Simulation summary

[DFT-HSE06] FeCo2Ga3 (P4/mmm) (remark: doubtful: the cell isn't fully relaxed): theoretical bandgap = 0.0 eV
[DFT-PBEsol] CuGeSiP3 (Cm), -2.25% biaxial strain in the (100) plane: average volume per atom = 18 Å³/atom
[DFT-HSE06] Ga1 Pd6 Zr1 (#65), ordered, space group P4/mmm: theoretical bandgap = 0.0 eV
[HSE12] zircon-type YbAsO4, +3% axial strain along [001] at fixed cross-section (remark: 4f levels left out): theoretical bandgap = 6.3 eV
[PBEsol+DMFT] In1 Mg1 Ni1 Rh1 (#216): maximum long-time d-shell magnetic moment in the paramagnetic phase = 0.101 μB, largest instantaneous d-shell magnetic moment = 1.061 μB, ratio of the quasiparticle effective mass to the band mass = 1.278
[DFT-HSE06] ordered Al0.8In0.2P0.4Sb0.6 (#44), under uniaxial strain of -0.75% in the [001] direction: longest Al bond length in the first coordination shell = 2.673 Å, mean strain normal to the load axis = 0.247 %
[DFT-HSE06] As3 Bi1 Se6 (#11), +1.5% isotropic strain within the (001) plane: theoretical minimum direct band gap = 1.227 eV
[mBEEF] Nb1 Re1 (#65): D(E) averaged from about 0.2 eV below to about 0.2 eV above EF = 0.549 states/eV per atom, ⟨vF⟩ = 7.562 10⁵ m/s
[DFT-HSE06] CaMnAsH (P4/nmm), at 5 GPa: theoretical bandgap = 0.0 eV
[DFT-r2SCAN] Na7Ag5Sb4O16 (P2): formation energy from the elements = -1.4 eV atom⁻¹
[DFT-PBEsol] La1 Mg2 O6 W1 (#146): average volume per atom = 12 Å³/atom
[PET-OMAD-S (machine-learned potential)] Al3 Bi3 In1 P1 (#25): lowest zone-center optical phonon frequency (negative if imaginary) = 25.50 cm^-1
[DFT-HSE06] Cs2Mg2Zn6As3P3 (C2), C2 order with 67% unlike pairs: theoretical bandgap = 1.2 eV
[MACE-MPA-0 (machine-learned potential)] Ac1 Ba2 I2 La1 O4 (#6), 71% unlike-species pairs, Amm2 ordering: average volume per atom = 28 Å³/atom
[DFT-r2SCAN] Ag1 Cu3 Hf2 S4 Se2 (#1): electron band mass = 1.09 m₀
[M06-SX] As1 Cr1 Se1 (#29), all spins aligned parallel: theoretical bandgap = 1.7 eV
[DFT (LDA)] Ca3STe2 (P-3m1): bulk modulus B0 = 50 GPa
[PET-OMat-S (machine-learned potential)] ordered Ba0.2Ca0.8Te0.6Se0.4 (#8), -1.2% isotropic strain within the (010) plane: average volume per atom = 32 Å³/atom
[SevenNet-0 (machine-learned potential)] ordered Hf0.2Ti0.8W (#123): elastic modulus C44 = 43.20 GPa, ν (Hill average) = 0.410, longitudinal wave velocity of the polycrystalline aggregate = 4.448 km/s, polycrystalline transverse sound velocity = 1.738 km/s, Debye characteristic temperature from elastic data = 230.8 K
[BEEF-vdW] Cu1 O3 Sr2 (#71), biaxially strained by +3% in the (100) plane, cell otherwise fixed: D(E) averaged from about 0.2 eV below to about 0.2 eV above EF = 0.139 states/eV per atom, E(ε) − E(0) = 19.47 meV per atom, average of the two in-plane principal stresses (tension taken as positive) = 6.551 GPa
[PET-OMat-S (machine-learned potential)] Pt2Pd3Cu (P4/mmm), +1.6% uniaxial strain along [100]: E(ε) − E(0) = 1.650 meV per atom, uniaxial normal stress (compression negative) = 2.135 GPa
[TPSS] Cr8 Nb1 (#139): D(E) averaged from about 0.2 eV below to about 0.2 eV above EF = 0.644 states/eV per atom
[r2SCAN+D3(BJ)-ATM] Pd5 Si1 Ta1 (#123): average volume per atom = 15 Å³/atom
[rVV10] Pb2 Rh2 U1 (#139): D(E) averaged from about 0.4 eV below to about 0.4 eV above EF = 1.257 states/eV per atom, largest single-site spin moment (m_max) = 2.791 μB
[SCAN+rVV10] TaNbS4 (R3m): D(E) averaged from about 0.2 eV below to about 0.2 eV above EF = 0.601 states/eV per atom
[SCAN+rVV10] C1 Ge1 Si12 (#160), +1.5% isotropic strain within the (0001) plane: D(E) averaged from about 0.4 eV below to about 0.4 eV above EF = 0.044 states/eV per atom
[optB88-vdW] As1 Hg1 Sb1 (#156) (remark: doubtful): ⟨vF⟩ = 8.456 10⁵ m/s
[DFT (LDA)] Au1 Pd2 Sn1 (#47) (remark: doubtful: it includes the strain energy of another functional's geometry): formation energy from the elements = -0.3 eV atom⁻¹
[r2SCAN+D3(BJ)] C12H12N2Te2 (#2), 6 GPa: theoretical minimum direct band gap = 1.257 eV
[DFT-r2SCAN] Co1 Fe1 Ni1 Pt1 (#10): magnetic moment per atom = 1.5 μB/atom [expt.: Co1 Fe1 Ni1 Pt1 (alloy, Fm-3m): saturation moment per atom 1.452 μB (50 K, isothermal magnetization)]
[PET-MAD-S 1.6 (machine-learned potential)] Sr2RuS4 (I4/mmm), at 4 GPa: average volume per atom = 22 Å³/atom
[DFT-r2SCAN] Ag1 Au5 Hf4 Pd2 (#107), 50% unlike-species pairs, I4mm ordering: formation energy from the elements = -0.7 eV atom⁻¹